DFT results

Within PBEsol, Ba₂ZnO₃(0 0 1) surface (space group C2/c) (6.2 Å thick film) is found to have an ionization potential of 4.08 eV.
Within rev-vdW-DF2, a sheet of SrBiS2F is found to have an ionization potential of 5.37 eV.
Within HSE06@PBE, t-HfO₂(1 0 0) surface (7.1 Å thick film) is found to have an ionization potential of 6.88 eV.
Within PBEsol, PbCdSeTe(112̄0) surface (space group R3m) (4.3 Å thick film) is found to have an ionization potential of 5.07 eV.
A sheet of AlB5N6 (space group Cm) (1 layer) was studied in HSE06@PBE (remark: doubtful), where its ionization potential equals 6.42 eV.
The (010) surface of CsI3 (space group Pnma) (10.2 Å film) was studied in HSE06, where its ionization potential equals 6.16 eV.
Within PBE+D4, a sheet of HAlO₂ is found to have an ionization potential of 5.73 eV.
Hg₂ZnTeS₂(1 0 0) surface (space group Imm2) (6.4 Å thick film) was studied in HSE06, where its ionization potential equals 6.07 eV.
Within revPBE+D3(BJ), the (100) surface of InGa2N3 (space group Cmc21) (5.0 Å film) is found to have an ionization potential of 5.84 eV.
Within PBE+D3(BJ), a sheet of MoSTe (space group R3m) (1-layer-thick film) (remark: doubtful) is found to have an ionization potential of 5.89 eV.
Within HSEsol, the (0 0 1) surface of galena (PbS) (space group Fm3̄m) (15.0 Å thick film) is found to have an ionization potential of 4.78 eV. When PbS (Fm-3m) is measured, the ionisation energy is 5 eV (photoemission threshold).
Within HSEsol, In₂AlSb₂As(112̄0) surface (space group P3m1) (6.6 Å thick film) is found to have an ionization potential of 5.30 eV.
A sheet of GeSe was studied in HSE06@PBE, where its ionization potential equals 4.76 eV.
A sheet of WMoSeTe₃ (space group C2/m) (2-layer slab) was studied in HSE06@PBE, where its ionization potential equals 4.68 eV.
ferroelectric orthorhombic ZrO₂(1 0 0) surface (5.3 Å thick film) was studied in PBEsol (remark: doubtful: a label or description may not fit the structure that was computed), where its ionization potential equals 7.37 eV.
The (11-20) surface of ferroelectric LiNbO3 (space group R3c) (7.7 Å film) was studied in optB88-vdW, where its ionization potential equals 7.42 eV.
Ge₃Si(101̄0) surface (space group P6₃mc) (H-terminated 10.4 Å slab) was studied in r2SCAN, where its ionization potential equals 4.60 eV.
Within PBEsol, a substitutional aluminum impurity at the boron site (Al_B) in a sheet of BAs (substituted fraction x = 1/16) is found to have an ionization potential of 5.17 eV.
Within PBE+D3, CdSbS₂Cl(0 0 1) surface (space group Pnma) (19.2 Å thick film) is found to have an ionization potential of 5.41 eV.
Within HSE06, a sheet of HfSeTe (remark: doubtful) is found to have an ionization potential of 4.97 eV.
Within revTPSS, a sheet of Ge₂SeTe (space group P2₁/m) (2-layer slab) (remark: doubtful: the cells may differ in a second way, such as a distortion that only some of them made, so their differences needn't come from the stated change) is found to have an ionization potential of 4.27 eV.
Zn₂SSe(112̄0) surface (space group P3m1) (5.8 Å thick film) was studied in LDA, where its ionization potential equals 6.32 eV.
Cs₃BrI₂(1 0 0) surface (space group Cmmm) (12.6 Å thick film) was studied in PBEsol, where its ionization potential equals 4.83 eV.
Within PBE0@PBE, RbYCdAs₂(0 1 0) surface (space group Cmc2₁) (15.0 Å thick film) is found to have an ionization potential of 4.16 eV.
Within HSE06@PBE, CsRbSiBrI₅(0 1 0) surface (space group Imm2) (7.9 Å thick film) is found to have an ionization potential of 6.23 eV.
Within PW91, Si₃C(1 0 0) surface (space group Pmn2₁) (6.7 Å thick film) is found to have an ionization potential of 4.75 eV.
Within MS2, a sheet of Ge₂SSe (space group P2₁/m) (3-layer slab) is found to have an ionization potential of 4.82 eV. When Ge2SSe (alloy, Pnma) is measured, the ionisation energy is 5.6 eV (XPS).
Within r2SCAN, InGaS₂(1 0 0) surface (space group Pmn2₁) (9.4 Å thick film) is found to have an ionization potential of 5.88 eV.
Within PBE+D3, KBiS₂(101̄0) surface (space group R3̄m) (4.8 Å thick film) is found to have an ionization potential of 3.76 eV.
Within r2SCAN+D3(BJ), the (10-10) surface of wurtzite GaP (space group P63mc) (10.0 Å film) is found to have an ionization potential of 5.49 eV. As measured, GaP (F-43m) has an ionisation energy of 5.86 eV.
alpha-PbO2-type SnO₂(0 0 1) surface (space group Pbcn) (7.9 Å thick film) was studied in HSE06@PBE, where its ionization potential equals 8.54 eV. When SnO2 (P42/mnm) is measured, the ionisation energy is 8.6 eV.
A sheet of W₄SSe₇ (space group Cm) (1-layer-thick film) was studied in rev-vdW-DF2 (remark: doubtful), where its ionization potential equals 5.30 eV.